First-principles data

TaRu$_{3}$O$_{8}$ (space group #12), at 5 GPa by MACE-MPA-0 (machine-learned potential) => atomic volume 11.0 Å³/atom
TiIrSi (space group #62) by HSE12s => atomic volume 14.2 Å³/atom
B2S3 (space group P3121) by PBEsol => atomic volume 17.4 Å³/atom; vs expt.: B2S3 (P21/c): volume = 20.04 Å³/atom (diffraction)
Co$_{5}$Cu$_{2}$Ag$_{7}$ (space group #123) by MACE-MPA-0 (machine-learned potential) => atomic volume 14.7 Å³/atom
Sr2Ca2SiGe (space group Imma), +1.5% biaxial strain in the (001) plane by MVS => hole conductivity effective mass (directional harmonic mean) 0.592 m_0
Fe$_{3}$Co$_{2}$Al$_{3}$ (space group #160), at 3 GPa by PBEsol => a 3.954 Å, length of lattice vector c 19.44 Å, density 6.934 g/cc, mean nearest-neighbor separation 2.399 Å
Ti4Co2LiIn4 (space group P2/m) by r2SCAN => mean Li-site bond distance (CN = 10) 2.991 Å
HfSn$_{2}$S$_{6}$, ultrathin sheet by PBEsol => hole conductivity effective mass (directional harmonic mean) 0.355 m_0
CrPb$_{4}$S$_{2}$Te$_{3}$ (space group #107) by PBEsol => D(E) averaged from about 0.2 eV below to about 0.2 eV above E$_{F}$ 0.211 states/eV per atom, spin polarization ratio near the Fermi energy 66.71 %, largest local spin magnetic moment μ$_{spin}$ 3.633 μB
Mg2BiPO6 (space group Cmcm) by PBEsol => computed E$_{g}$ 3.65 eV
ordered K0.25Rb0.75I (space group Cmmm) by PBEsol => density 3.529 g/cc, mean nearest-neighbor separation 3.588 Å, a 10.23 Å, unit-cell edge length b 14.46 Å, length of lattice vector c 5.111 Å, mean Rb-site bond distance (CN = 6) 3.633 Å
NaGaTe2 (space group I4/mcm) by PET-MAD-S 1.6 (machine-learned potential) => bulk modulus K 25 GPa
Cs$_{2}$NbCl$_{4}$I$_{2}$ (space group #139) by r2SCAN+SOC => D(E) averaged from about 0.2 eV below to about 0.2 eV above E$_{F}$ 1.017 states/eV per atom
RuGe (space group P6/mmm) by LDA => D(E) averaged from about 0.2 eV below to about 0.2 eV above E$_{F}$ 1.294 states/eV per atom
Li$_{2}$MgSnS$_{4}$ (space group #82) by HSE06 => computed smallest valence-to-conduction band gap at the same k-point 3.712 eV, hole conductivity effective mass (directional harmonic mean) 0.804 m_0
Co$_{4}$Al$_{3}$Si (space group #146) by HSE06 => atomic volume 11.3 Å³/atom